Computed values

1. 2H-MoTe2 (space group P6_3/mmc, No. 194), nanosheet, 3 ML: DFT (LDA) ionization potential 4.98 eV; vs lab value: MoTe2 (P63/mmc): ionisation energy = 4.9 eV ((0001) face, photoemission)
2. SrZn2AsSb (space group P3m1), (11-20) surface, 8.7 Å film: DFT-r2SCAN ionization potential 3.99 eV
3. Al6As2PSb3 (space group Cm, No. 8), (010)-oriented surface, 18.7 Å thin film: DFT-PBE ionization potential 4.82 eV
4. delta-GaSe (space group P6_3mc, No. 186), nanosheet, 4 ML: PBE0@PBE ionization potential 5.95 eV; vs lab value: GaSe (phase not stated): ionisation energy = 5.4 eV
5. CaMg2Sb2 (space group P-3m1, No. 164), (10-11)-oriented surface, 10.6 Å thin film: DFT-HSE06 ionization potential 5.27 eV
6. Bi2SbGaTe6 (space group Cm, No. 8), nanosheet, 2 ML: rev-vdW-DF2 ionization potential 5.17 eV
7. SiS2, sheet: HSE06@PBE ionization potential 6.19 eV
8. Al5P3Sb2 (space group I-4m2), (100) surface, 8.1 Å film: DFT-PBEsol ionization potential 4.92 eV
9. B2 RbBr, (110)-oriented surface, 11.5 Å thin film: DFT-HSE06 ionization potential 5.97 eV
10. InAlPBi (space group R3m, No. 160), (11-20)-oriented surface, 4.3 Å thin film: DFT-PBEsol ionization potential 5.04 eV
11. Sb2Te3 (space group R-3m), sheet, 3 layers: r²SCAN+rVV10 ionization potential 4.59 eV
12. tetragonal rutile SnO2, (100)-oriented surface, 7.2 Å thin film: PW91 ionization potential 7.74 eV; vs lab value: SnO2 (rutile, P42/mnm): ionisation energy = 8.5 eV
13. KMgSb (space group P6_3mc, No. 186), (10-10)-oriented surface, 4.2 Å thin film: DFT-r2SCAN ionization potential 3.56 eV
14. ordered In0.25Ga0.25Al0.5P (space group Cm, No. 8), (010)-oriented surface, 3.9 Å thin film: HSE06@PBE ionization potential 6.23 eV
15. tiemannite (HgSe), (110)-oriented surface, 8.7 Å thin film: DFT-r2SCAN ionization potential 5.54 eV; vs lab value: HgSe (F-43m): ionisation energy = 5.8 eV (photoelectric threshold)
16. Al3PAs2 (space group P3m1, No. 156), (11-20)-oriented surface, 10.0 Å thin film: DFT-PBE ionization potential 5.43 eV
17. Si2CGe (space group Pmn2_1, No. 31), (100)-oriented surface, 12.4 Å thin film: vdW-DF-C09 ionization potential 4.94 eV
18. Sr2NF, (11-20) surface slab, ~8 Å thick ({110} of the parent cubic lattice): DFT-PBE ionization potential 2.41 eV
19. KC (space group Immm, No. 71), (100)-oriented surface, 4.7 Å thin film: DFT-PBEsol ionization potential 3.63 eV
20. 1T-SnSSe, nanosheet, 3 ML: vdW-DF2 (remark: doubtful) ionization potential 6.52 eV
21. B2NP (space group R3m), (11-20) surface, 8.7 Å film: DFT (LDA) ionization potential 5.06 eV
22. GaAl3O6 (space group R-3), (11-20) surface, 7.3 Å film: DFT-r2SCAN ionization potential 8.05 eV
23. Ge4STeSe2, sheet: DFT-PBEsol (remark: doubtful) ionization potential 4.18 eV
24. loellingite FeAs2, (010)-oriented surface, 11.7 Å thin film: rSCAN (remark: doubtful) ionization potential 5.13 eV
25. Ga2Se3 (space group P6122), (0001) surface, 16.0 Å film: HSE06@PBE ionization potential 6.35 eV
26. ordered Sn0.5Ge0.5S (space group Pmc2_1, No. 26), nanosheet, 1L: rVV10 (remark: doubtful) ionization potential 4.78 eV
27. KAlF4 (space group I-4m2), (100) surface, 11.0 Å film: HSE06@PBE ionization potential 10.68 eV
28. Mg2AsI (space group P3m1), (11-20) surface, 4.1 Å film: DFT (LDA) ionization potential 5.26 eV
29. SiO2 (space group Cc, No. 9), (010)-oriented surface, 13.1 Å thin film: rVV10 ionization potential 6.60 eV; vs lab value: SiO2 (amorphous): ionisation energy = 9.4 eV
30. W2MoTeS2Se3, sheet: DFT-HSE06 (remark: doubtful) ionization potential 5.77 eV
31. 4H-SnS2, nanosheet, 2 ML: HSE06@PBE ionization potential 7.27 eV; vs lab value: SnS2 (P-3m1): ionisation energy = 6.44 eV (single crystal, 300 K, slight surface contamination, possible band bending, XPS)
32. MgHg2Te3 (space group I-4m2, No. 119), (100)-oriented surface, 9.2 Å thin film: DFT-PBE ionization potential 5.18 eV